Na₂CdSiO₄ (Pc) by GW (G₀W₀@HSE06) => computed bandgap energy 5.91 eV
ZrMnFe (Cmcm) by DFT (r2SCAN) => E_form -0.12 eV atom⁻¹
La₅YGe₄ (R3) by DFT (r2SCAN) (remark: the magnetic order is undecided) => net spin moment 0.14 Bohr magnetons per atom
Ba₄MgAgSi₂ (I4/mcm) by DFT (r2SCAN) => density ρ 4.80 g/cm³, energy relative to competing phases 104 meV per atom, E_coh 3.07 eV atom⁻¹, N(E_F) 0.59 per eV per atom
Bi₂CrS₄ (P2₁/m) by r2SCAN+rVV10 (remark: the magnetic order is undecided) => maximum local magnetic moment 2.79 Bohr magnetons, saturation magnetisation μ_0M_s 0.05 T, absolute DOS spin polarization at E_F 19 %, energy advantage of parallel spin alignment over the best alternative arrangement 0.0 meV per magnetic atom
NiPd₅In₂ (P4/nmm) by DFT (r2SCAN) => bulk modulus 162 GPa
TeSO (P1̄) by DFT (r2SCAN) => E_form -0.53 eV atom⁻¹
Hf₁₂W₃Ir₄₉ (Fm3̄m) by DFT (r2SCAN) => net spin moment 0.00 Bohr magnetons per atom
Ba₂Sr₃(BO₃)₃Br (C222₁) by DFT (r2SCAN) => E_form -3.03 eV atom⁻¹
TiCr₂GaC₂ (P6₃/mmc), double counting: fixed, bands: r2scan, kelvin: 600 by r2SCAN+DMFT at 600 K with a fixed double counting, paramagnetic => paramagnetic DMFT band gap 0.0 eV, largest dynamically screened local magnetic moment along a single axis in the paramagnetic phase (DMFT) 0.80 Bohr magnetons, largest single-axis instantaneous local moment from dynamical mean-field theory 2.09 Bohr magnetons
Sc2VON2 (P3m1) by the RPA on formation and cohesion (on r2SCAN's orbitals) => formation energy in the random phase approximation -2.12 eV atom⁻¹
NbV₅Au₂ (P4̄m2), (111) surface plane by DFT (r2SCAN) => specific surface energy 2.41 J m-2
Ir₄PtBe₁₆Ge₃ (P4̄3m) by DFT (r2SCAN) => E_form -0.32 eV atom⁻¹
Te₂S (Pm) by r2SCAN+rVV10 => density ρ 5.12 g/cm³, E_coh 2.64 eV atom⁻¹
Ag₃Ni₂O₆ (C2/m) by DFT (r2SCAN) => shear modulus 32 GPa, Young's modulus of elasticity 88 GPa
CrN (P-6m2) by hybrid DFT (HSE06) => computed bandgap energy 0.00 eV
chlorine trifluoride (Cmc2₁) by rev-vdW-DF2 => density ρ 2.51 g/cm³, energy relative to competing phases 9 meV per atom; vs measured: ClF3 (solid, Pnma): density 2.53 g/cm³ (153 K)
Cr2Se2S (C2/c) by r2SCAN+rVV10 => mean atomic volume 18.8 Å³ per atom
ThFe₂GaC (Cmcm), double counting: fixed, bands: pbesol, kelvin: 600 by PBEsol+DMFT at 600 K with a fixed double counting, paramagnetic => paramagnetic DMFT band gap 0.0 eV, m*/m_band (DMFT) 2.70, DMFT Sommerfeld coefficient per mole of formula units 58.7 mJ/(mol K²), largest dynamically screened local magnetic moment along a single axis in the paramagnetic phase (DMFT) 1.20 Bohr magnetons, largest single-axis instantaneous local moment from dynamical mean-field theory 2.09 Bohr magnetons
bcc iron, (110) surface plane by DFT (r2SCAN) => work function Φ 4.87 eV; vs measured: work function 5.05 eV (bcc, single crystal, (110) face)
BaSrRuNbO₆ (Fddd), element: O, hole: whole by r2SCAN, with a whole hole => X-ray absorption cross section at the first maximum of the oxygen K edge in the full-core-hole approximation 0.781 Mb
Zr₂SiN₄ (P6̄m2) by DFT (r2SCAN) => E_form -1.42 eV atom⁻¹
GdCo4B (P6/mmm) by DFT (r2SCAN) => maximum local magnetic moment 7.23 Bohr magnetons, saturation magnetisation μ_0M_s 0.40 T, absolute DOS spin polarization at E_F 32 %, energy advantage of parallel spin alignment over the best alternative arrangement -49 meV per magnetic atom; vs measured: saturation moment per atom 0.555 μB (extraction magnetometry at low temperature)
Ca₂RuO₅ (I4/mmm) by DFT (r2SCAN) => mean atomic volume 13.2 Å³ per atom
SrGe2 (P63/mmc) by r2SCAN+rVV10 => net spin moment 0.00 Bohr magnetons per atom
sodium iodate (R3c) by DFT (r2SCAN) => shear modulus 21 GPa, Young's modulus of elasticity 52 GPa
ZrAu₂AsP (Pmm2) by r2SCAN+rVV10 => mean atomic volume 20.2 Å³ per atom
Cs₂Cu₂Te₇Se (P2₁) by DD-r2SCANH with spin-orbit coupling => computed bandgap energy 1.11 eV
strontium telluride (P6₃/mmc) by hybrid DFT (HSE06) => computed bandgap energy 2.64 eV; vs measured: SrTe (Fm-3m): smallest direct gap 3.6 eV (optical spectroscopy)
Ag5SbPON (P21) by r2SCAN+rVV10 => mean atomic volume 16.7 Å³ per atom
Nb₃V₂Mn₇ (R3m), u: 5.0, double counting: fixed, bands: r2scan, kelvin: 600 by r2SCAN+DMFT at 600 K with U = 5 eV and a fixed double counting, paramagnetic => paramagnetic DMFT band gap 0.0 eV, m*/m_band (DMFT) 1.48, DMFT Sommerfeld coefficient per mole of formula units 66.7 mJ/(mol K²), largest dynamically screened local magnetic moment along a single axis in the paramagnetic phase (DMFT) 0.60 Bohr magnetons, largest single-axis instantaneous local moment from dynamical mean-field theory 2.09 Bohr magnetons
SrHf2CoP4 (P21/m) by DFT (r2SCAN) => maximum local magnetic moment 0.87 Bohr magnetons, saturation magnetisation μ_0M_s 0.00 T, absolute DOS spin polarization at E_F 0.00 %, energy advantage of parallel spin alignment over the best alternative arrangement -16 meV per magnetic atom